Calculated properties

crystal; space group; system; experiment; theory; remark; result
AgSnGaF6; P312; -3% biaxial strain in the (11-20) plane, other dimensions held; -; r2SCAN; without LO-TO splitting; highest zone-center phonon frequency 537 cm⁻¹
In3AlN2SbP; Cm; -; -; optB88-vdW; doubtful: it includes the strain energy of another functional's geometry; formation energy -0.03 eV per atom
CuAu-ordered InGaP2; -; -1% uniaxial strain along [001]; -; PBEsol; -; volume 22.6 Å³ per atom
Ge2Sn5Si; Cmm2; +1.5% biaxial strain in the (001) plane; -; SevenNet-0 (machine-learned potential); -; lowest optical phonon at the zone centre (negative if imaginary) 33.12 cm⁻¹
Li4TiS4; I-42m; -; -; HSE12s; -; calculated band gap 3.62 eV
wurtzite CdTe; P63mc; at 4 GPa; CdTe (F-43m) at ambient pressure: highest zone-centre phonon = 141 cm⁻¹ (Raman scattering); PET-OMAD-S (machine-learned potential); without LO-TO splitting; highest zone-center phonon frequency 169 cm⁻¹
Ba2CaZn3O3S3; R3; -; -; r2SCAN+D3(BJ)-ATM; -; "mean electronic relative permittivity 4.633; long-wavelength refractive index (mean over directions) 2.152; birefringence (extraordinary less ordinary index) -0.210"
ZnBi2TiO6; R3; -; -; PBEsol; -; mean electron effective mass 1.28 electron masses
HfMo3N4; I4/mmm; -; -; MACE-MPA-0 (machine-learned potential); -; formation energy -0.54 eV per atom
KAgPbF6; P312; -; -; HSE06; -; lowest optical phonon at the zone centre (negative if imaginary) 30.07 cm⁻¹
NaNbO2; R3m; -; -; r2SCAN; -; static dielectric constant 10.6
ZrNiCu4; F-43m; -; -; r2SCAN; -; "density of states within about 0.2 eV of the Fermi level 0.409 states/eV per atom; resistivity times mean free path, ρλ (mean over directions) 29.76 10⁻¹⁶ Ω m²"
Na2AlGaSe4; I-42m; -; -; WC; doubtful: it includes the strain energy of another functional's geometry; energy of mixing from NaAlSe2 and NaGaSe2 in the I4/mcm structure 1.081 meV/atom
GaO; Imm2; -0.5% uniaxial strain along [010]; -; GFN1-xTB (tight binding); -; "energy relative to the unstrained cell 0.116 meV/atom; uniaxial stress, positive in tension -0.447 GPa"
TiSe2; Fd-3m; on the lattice of TiS2; -; r2SCAN; -; "mean distance to the nearest neighbour 2.505 Å; mean distance from the Se site to its 3 nearest neighbours 2.505 Å"
Zr2RuRh; Fm-3m; -; -; LDA; without LO-TO splitting; highest zone-center phonon frequency 209 cm⁻¹
SrZnO2; R-3m; -2% biaxial strain in the (10-10) plane; unstrained SrZnO2 (Pnma): volume = 13.90 Å³/atom (diffraction); r2SCAN; -; volume 18.4 Å³ per atom
BaSrCl4; P4/mmm; -; -; r2SCAN; -; "density 3.306 g/cm³; mean distance to the nearest neighbour 3.076 Å; mean distance from Sr to its 8 nearest neighbours 3.062 Å; mean distance from Ba to its 8 nearest neighbours 3.148 Å"
Li4SrBi2; R-3m; -; -; LDA; -; formation energy -0.74 eV per atom
Mg8SeSTe6; Pm; +2% uniaxial strain along [010], other dimensions held; -; r2SCAN; -; "energy relative to the unstrained cell 2.358 meV/atom; uniaxial stress, positive in tension 1.196 GPa"
Zr3Ge3N8; R-3m; -; -; PBEsol; -; "lowest optical phonon at the zone centre (negative if imaginary) 91.99 cm⁻¹; mean electronic relative permittivity 9.409; mean lattice thermal conductivity at 300 K 5.692 W/(m K); lattice thermal conductivity across the c axis at 300 K 4.873 W/(m K); lattice thermal conductivity along the c axis at 300 K 7.331 W/(m K); mean lattice thermal conductivity at 300 K with a single isotope of each element 5.733 W/(m K)"
YSc3C2Se2; P3m1; -; -; SevenNet-0 (machine-learned potential); -; volume 17.3 Å³ per atom
SrBi2O4; R-3m; +1.5% uniaxial strain along [11-20]; -; optB86b-vdW; -; calculated band gap 2.34 eV
Sc3CoNiZn; I4/mmm; -; -; HSE06; -; formation energy -0.34 eV per atom
HfCu2; P6/mmm; -; -; PBEsol; without LO-TO splitting; highest zone-center phonon frequency 245 cm⁻¹
SrTiO3; R-3; -; SrTiO3 (cubic perovskite, Pm-3m): highest zone-centre phonon = 546 cm⁻¹ (earlier experimental reports); PBEsol; without LO-TO splitting; highest zone-center phonon frequency 688 cm⁻¹
HfTa3P2; I4mm; -; -; PBEsol; doubtful: the cell is unstable against strain in DFT; "elastic constant C11 217.3 GPa; elastic constant C12 245.3 GPa; elastic constant C13 135.9 GPa; elastic constant C33 412.2 GPa; elastic constant C44 82.89 GPa"
RuCu2; Cmcm; -; -; r2SCAN; -; resistivity at 300 K 24.5 μΩ cm
gamma-TeO2; -; -; volume = 15.23 Å³/atom (diffraction); PET-OMat-S (machine-learned potential); -; volume 17.0 Å³ per atom
Al3NPAs; Imm2; -; -; r2SCAN; -; "lowest optical phonon at the zone centre (negative if imaginary) 112.7 cm⁻¹; mean lattice thermal conductivity at 300 K 25.45 W/(m K); mean lattice thermal conductivity at 300 K with a single isotope of each element 25.45 W/(m K)"
Sr6S5Se; C2/m; -; -; PBEsol; doubtful; lattice constant b 12.75 Å
NbRuSi; P-6m2; -; -; r2SCAN; without LO-TO splitting; highest zone-center phonon frequency 365 cm⁻¹